tetragonal Cs2BrClF2 (space group I4mm), neutral cesium monovacancy (site 2 of 2), 30-atom cell, from the pure elements by r2SCAN+D3(BJ)-ATM → formation energy 6.1 eV
orthorhombic Co-Ni-Pd compound Co6NiPd (space group Pmm2) by PET-OMat-S (machine-learned potential) → volume 11 Å³ per atom
hexagonal Mn-Ir compound Mn5Ir(10-10) (space group P-62m), 11.3 Å film by HSE → theoretical band gap 0.0 eV
ilmenite-type ZnSnO3, cadmium substitutional on tin, 1 in 8 by r2SCAN0 → theoretical widest gap near the Fermi level 2.163 eV, theoretical gap between filled and empty levels 2.028 eV, net spin moment of the cell 2 μB, largest spin moment on one atom 0.339 μB [measured: undoped ZnSnO3 (R-3): optical gap 3.7 eV (at an unstated temperature, by optical absorption)]
trigonal Pd2Si (palladium silicide) (space group P31m), lithium substitutional on silicon (site 2 of 2), 1 in 9 by HSE (remark: doubtful) → substitution energy 1.0 eV
tetragonal Ti5CN4(110) (space group I4/mmm), 8.4 Å film by rMS-RPBEl → work function 2.7 eV
FrMnF3 (space group Pm-3m), Fe substituting for Mn, 1 in 6 by r²SCAN (remark: doubtful) → theoretical widest gap near the Fermi level 1.578 eV
double perovskite Ca2AlTaO6 by GGA-PBEsol → bulk modulus 185 GPa
cubic Cr-Al compound Cr2Al3(110) (space group P4132), 9.1 Å film by r²SCAN → surface energy 2.3 J/m²
tetragonal SnTiO3 by LDA (remark: doubtful: it includes the strain energy of another functional's geometry) → formation energy -2.6 eV per atom
SrTl2O2 (space group R-3m) by vdW-DF3-opt1 → volume 20 Å³ per atom
Sr2PtIn6 (space group P-3m1), (10-10) surface, 11.2 Å film by HISS+SOC (remark: doubtful: it includes the strain energy of another functional's geometry) → surface energy 0.5 J/m²